{"formula": "WTi3O8", "sg": "Cmmm", "xc": "DFT-LDA", "largest single-site spin moment (m_max) [μ_B]": 0.000}
{"formula": "A15 V3Al", "xc": "DFT (PBEsol)", "largest single-site spin moment (m_max) [μ_B]": 0.151}
{"formula": "Mn2FeCo3P3", "sg": "Amm2", "xc": "r2SCAN meta-GGA", "largest single-site spin moment (m_max) [μ_B]": 3.128}
{"formula": "GaAlSb2", "sg": "P3m1", "case": "neutral V_Sb (next to 1 Al and 3 Ga), supercell size: 36 atoms", "xc": "HSE06 hybrid DFT", "largest single-site spin moment (m_max) [μ_B]": 0.104}
{"formula": "TiHfTaNbO8", "sg": "P-1", "xc": "PBEsol+U", "largest single-site spin moment (m_max) [μ_B]": 0.726}
{"formula": "Ni3TeO6", "sg": "R3", "xc": "DFT (PBEsol)", "largest single-site spin moment (m_max) [μ_B]": 1.460, "expt.": "ordered moment = 2.03 μB (for Ni, neutron powder diffraction)"}
{"formula": "Cd2Al3CrS8", "sg": "R-3m", "xc": "r2SCAN+rVV10", "largest single-site spin moment (m_max) [μ_B]": 2.769}
{"formula": "carbon (C)", "case": "As_C in a sheet, sublattice concentration 1/32", "xc": "DFT (PBEsol)", "largest single-site spin moment (m_max) [μ_B]": 0.053}